Computed values

Q: What does HSE06 give for Au₂BaS₄Sn [I222]?
A: The calculated band gap is 1.86 eV.

Task: estimate the HSE06 result for Hg₃PbS₂Te₂ [Amm2].
Answer: calculated band gap 0.97 eV

Task: estimate the HSE06 result for Mg₄STe₃ [Cm] ((001) plane strained biaxially by +2%, remaining dimensions unchanged).
Answer: calculated band gap 2.63 eV

Q: What does HSE06 give for Ca₂NiPd [Fm3̄m]?
A: The calculated band gap is 0.00 eV.

Q: What does HSE06 give for AgRu₂W [Cmcm] (at the lattice parameters of WRu₂Ir)?
A: The calculated band gap is 0.00 eV.

Task: estimate the optB86b-vdW result for Mo₄Nb₂Ti [R3m].
Answer: calculated band gap 0.00 eV

Q: What does AM05 give for La2C2N4IBr [Pm]?
A: The calculated band gap is 2.60 eV.

Task: estimate the evGW0@r²SCAN result for KORb₅STe [P4mm].
Answer: calculated band gap 2.02 eV

Task: estimate the PBEsol result for Cd₂SeTe [P3m1].
Answer: calculated band gap 0.15 eV

Task: estimate the HSE06 result for MgO₂Zn [P3m1] (+1% isotropic strain within the (0001) plane).
Answer: calculated band gap 3.35 eV
Experiment gives Mg0.5Zn0.5O (alloy) a band gap of 4.5 eV (film).

Q: What does HSE06 give for AlSb [P42/mnm] (-1% uniaxial strain along [110])?
A: The calculated band gap is 1.26 eV.
As measured, unstrained AlSb (F-43m) has a band gap of 1.6 eV.

Q: What does PBEsol give for CuHfMoTi [P4mm] (at the lattice parameters of HfTiMoPd)?
A: The calculated band gap is 0.00 eV.